First-principles data

crystal & symmetry & system & method & remark & result & measured \\
\hline
tricobalt nitride & No. 182 & - & DFT-r2SCAN & - & magnetic moment per atom 0.00 μB per atom & - \\
WBe12 & I4/mmm & (110) surface, ending in half a plane of Be over 2 Be and 2 Be & DFT-r2SCAN & - & outward displacement of the outermost Be atoms relative to the slab centre -0.08 Å & - \\
C₂H₆N₄O₄PRb (010) & No. 43 & H (out of NH) termination above NH (out of NH₂), CO, O, H (out of NH₂), NH, RbP, N (out of NH) and NH₂ & r²SCAN+rVV10 & - & outward displacement of the outermost H atoms relative to the slab centre 0.00 Å & - \\
In8 Mg1 (100) & No. 139 & 3 In termination above MgIn₂ & DFT-r2SCAN & - & outward displacement of the outermost In atoms relative to the slab centre -0.07 Å & - \\
F18 P2 Sr1 Xe3 (100) & No. 12 & 3 F termination above F, 2 Xe, F, 2 Xe, F (out of 3 F) and F, from the bulk band edges & r²SCAN+rVV10 & - & electron affinity 5.14 eV & - \\
Au3 Mn2 Pd7 & No. 69 & V(Pd)⁰ center, at (0.25, 0.25, 0.25), Wyckoff 8f, μ_Pd at the Pd-rich limit & DFT-r2SCAN & - & defect formation energy without geometry optimisation 1.29 eV; ΔM_tot 0.0 μ_B & - \\
24R-silicon carbide & - & B(Si) center, 3a (0, 0, 0.71), allowed μ_i giving the lowest defect ΔH_f & r²SCAN with HSE06 band edges & further charges may be stable & defect formation energy at the valence band maximum (q = -1) 3.00 eV & - \\
beta-bismuth tetratitanate & - & V(O) center, most favourable growth environment for this defect, position 4i, (x, y, z) = (0.06, 0, 0.67) & r²SCAN with HSE06 band edges & further charges may be stable; By its imaginary polar vibration the perfect crystal would distort at 0 K, and these numbers are for the undistorted form & defect formation energy at the valence band maximum (q = +2) -3.50 eV; defect formation energy at the valence band maximum (q = +1) -0.38 eV; defect formation energy at the valence band maximum (q = 0) 2.27 eV & - \\
As4 Fe1 & No. 20 & N(As) center, growth environment most conducive to this defect, lattice site 8c (0.22, 0.48, 0.7) & r²SCAN with HSE06 band edges & - & midgap formation energy 3.02 eV & - \\
beta-gallium(III) oxide & - & Ta(Ga) center, crystallographic site 4i, (x, y, z) = (0.34, 0, 0.19) & r²SCAN with HSE06 band edges & further charges may be stable & emission FWHM at 300 K for hole capture in charge state +1 0.67 eV & - \\
CrO2 & Pnma & - & r²SCAN+U & - & average volume per atom 10.4 Å³ per atom & CrO2 (P42/mnm): volume = 9.50 Å³/atom (diffraction) \\
B4 Ca1 O12 Sc3 (101̄1) & No. 155 & half a plane of O termination above O and Sc and, on the other side, half a plane of O termination above O and O & DFT-r2SCAN & - & mean specific surface energy 0.64 J m-2; average isotropic surface stress (positive = tensile) 1.6 N/m & - \\
Ga1 Ge1 O3 & No. 162 & V(O) center & r²SCAN with HSE06 band edges & - & no. of unpaired electrons for defect charge +2 0.00; no. of unpaired electrons for defect charge +1 1; no. of unpaired electrons for defect charge 0 0.00 & - \\
orthorhombic cesium perrhenate (011) & - & half a plane of O termination above Re, half a plane of O and O, from the bulk band edges & DFT-HSE06 & - & electron affinity 3.66 eV & - \\
Bi1 In1 Se3 & No. 160 & Se(In) center, growth conditions giving the lowest defect formation energy & r²SCAN+rVV10 with HSE06 band edges & - & midgap formation energy 0.94 eV & - \\
Ba10 Bi7 O30 Sb3 & No. 2 & Cl(O) center, most favourable growth environment for this defect, position 2i, (x, y, z) = (0.37, 0.57, 0.12) & r²SCAN with HSE06 band edges & further charges may be stable & midgap formation energy 2.88 eV & - \\